PrN (Fm-3m): calculated and measured properties

Lattice constant a: calculated: GGA-PBE 5.07 Å; GGA-PBEsol 4.975 Å | experiment: 5.16 Å (NaCl type, structure type probable); 5.155 Å (diffraction)
Density: calculated: GGA-PBE 7.895 g/cm³; GGA-PBEsol 8.355 g/cm³ | experiment: 7.49 g/cm³ (X-ray density); 7.46 g/cm³ (rock salt); 7.467 g/cm³ (NaCl type)
Volume: calculated: MACE-MPA-0 (machine-learned potential) 17.68 Å³/atom; r²SCAN 16.12 Å³/atom; SevenNet-0 (machine-learned potential) 17.78 Å³/atom; GGA-PBEsol 15.39 Å³/atom; GGA-PBE 16.29 Å³/atom | experiment: 17.12 Å³/atom (diffraction)